Simulation summary

PBEsol gives N_{C} (site 2 of 3) in SnGe₂C₃ (Cc) (1 in 18) (remark: doubtful) an energy of substitution of -0.3 eV.
PBEsol gives Ce3HfO8 (Pm-3m) a mean electronic dielectric constant ε∞ of 7.298, a direction-averaged n(0) of 2.701 and a birefringence (ne − no) of 0.000.
GFN1-xTB (tight binding) predicts that InGa₂Al₃P₆ (P31m) has an average volume per atom of 22 Å^3/atom.
r2SCAN gives Pb_{In} in ordered In₀.₅Ga₀.₅S (R3m) (1 in 7) a calculated largest energy gap near the Fermi level of 0.738 eV and a calculated energy of the lowest unoccupied state relative to the highest occupied state of 0.000 eV.
revPBE predicts that Pb4HfZrTi2O12 (Imm2) (remark: doubtful: it includes the strain energy of another functional's geometry) has an alloy formation enthalpy from the Amm2 parent compounds Pb₂ZrTiO₆ and Pb₂HfTiO₆ of 0.525 meV per atom.
LDA predicts that YP(001) surface (Fm3̄m) (11.2 Å film) has an electron work function of 4.3 eV.
PBEsol predicts that Zr₅CN₄(100) surface (C2/m) (9.3 Å film) has a density of electronic states g(E) within roughly 0.2 eV on either side of the Fermi level of 0.344 states/eV per atom.
PBEsol gives ordered Sc₀.₅In₀.₅Co₃N (P4/mmm) a lattice parameter a of 3.784 Å and a length of lattice vector c of 7.583 Å.
r2SCAN predicts that Nb₂RuPt (P4/mmm) has a density of electronic states g(E) within roughly 0.4 eV on either side of the Fermi level of 0.794 states/eV per atom.
HSE06 predicts that Zr₂HfPbSi₂O₁₂ (C2) has a calculated VBM–CBM gap of 4.1 eV.
When bulk GaP (zincblende, F-43m) is measured, the smallest direct gap is 2.78 eV (300 K, at zone centre). HSE06@PBE gives the (110) surface of zinc-blende GaP (F-43m) (15.4 Å film) a calculated Eg^dir of 2.409 eV.
PET-MAD-S 1.6 (machine-learned potential) predicts that neutral V_{Se} in a sheet of PtSe₂ (36-atom cell, Se-rich) has an energy of formation of 2.5 eV.
HSE06 predicts that neutral Sc_{Ga} (site 1 of 6) in ScAlGa₆O₁₂ (P1) (40-atom cell) has a calculated largest energy gap near the Fermi level of 4.506 eV and a calculated energy of the lowest unoccupied state relative to the highest occupied state of 4.506 eV.
PBEsol gives Sr₃Fe₂O₅(010) surface (Immm) (3.8 Å film) a density of electronic states g(E) within roughly 0.2 eV on either side of the Fermi level of 0.289 states/eV per atom, a spin polarization around the Fermi energy of -98.90 % and a largest single-site spin moment (m_max) of 2.960 μB.
Measurements on the (110) surface of Mo (Im-3m) find a work function of 4.95 eV ((110) face). PW91 predicts that the (110) surface of Mo (Im-3m) (15.6 Å film) has an electron work function of 4.6 eV.
PBEsol gives S_{Se} (site 1 of 3) in PbPSe₃ (P2₁/c) (1 in 24) a lattice parameter a of 6.928 Å, a cell length b of 7.629 Å, a length of lattice vector c of 11.64 Å, a ⟨dNN⟩ at the dopant site of 2.027 Å and a change in cell volume per atom of -0.268 %.